Calculated properties

PdAg2Sn (Fm-3m, cubic) by LDA → calculated energy band gap 0.00 eV
layered Li2MnO3 (C2/m) by vdW-DF (remark: doubtful) → conduction-band effective mass 3.67 m_0
ordered GaP0.5As0.5 (Cmm2, orthorhombic), [100] axis strained uniaxially by -1% by PBEsol → length of lattice vector a 7.766 Å, cell length b 15.69 Å, lattice parameter c 5.568 Å, volumetric mass density 4.804 g/cc, ⟨d_NN⟩ 2.379 Å, shortest As nearest-neighbour distance 2.418 Å
Mn2ZnAl (P4/mmm, tetragonal), [001] axis strained uniaxially by -1.6% by PBEsol → volume 12.7 Å³ per atom
Tl2SbBi (P4/mmm, tetragonal), [001] axis strained uniaxially by +1% by PBEsol → length of lattice vector a 4.721 Å, lattice parameter c 5.231 Å, volumetric mass density 10.53 g/cc, ⟨d_NN⟩ 3.339 Å, shortest Tl nearest-neighbour distance 3.339 Å, distance from Tl to its farthest first-shell neighbor 3.523 Å
silicon dioxide (SiO2) (P6_522, hexagonal), [0001] axis strained uniaxially by -0.75% by PBE → E_strained − E_unstrained 0.276 meV atom⁻¹, tension-positive uniaxial stress -0.634 GPa
lithium tetraiodogallate (LiGaI4), two-dimensional structure by LDA → thickness d from the bottommost to the topmost atom 3.281 Å, length of lattice vector a 4.001 Å, cell length b 6.880 Å, mean distance between the gallium site and the 6 closest atoms 2.777 Å
MoHfS4 (P-6m2, hexagonal) by rVV10 (remark: without LO-TO splitting) → highest phonon wavenumber at q = 0 (without LO–TO splitting) 406 cm⁻¹
AsCl3, sheet by GLLB-SC → conduction-band effective mass 0.77 m_0
CaMg2Bi2 (P-3m1, trigonal), biaxial ε_∥ = +0.5%, (0001) plane by PBE → calculated min. direct gap 0.499 eV
HfMoCN (P3m1) by MACE-MPA-0 (machine-learned potential) → volume 11.5 Å³ per atom
Au2In (Amm2, orthorhombic) by PBEsol → electronic density of states near the Fermi level (within about 0.2 eV) 0.276 states/eV per atom
wurtzite aluminium phosphide, under 2 GPa by r2SCAN → calculated energy band gap 2.28 eV; vs experiment: AlP (F-43m) at ambient pressure: band gap 2.45 eV (300 K, indirect absorption edge)
AgCuSn2 (P3m1, trigonal) by MACE-MPA-0 (machine-learned potential) → volume 21.7 Å³ per atom
Mn2SeTe (P-6m2) by AM05 (remark: doubtful: it includes the strain energy of another functional's geometry) → ΔE_f -0.18 eV per atom
wurtzite zinc telluride, under biaxial strain of +1% in the (0001) plane, other dimensions fixed by PBE (remark: doubtful) → static dielectric constant κ 11.9; vs experiment: unstrained ZnTe (phase not stated): static permittivity 10.1 (low frequency)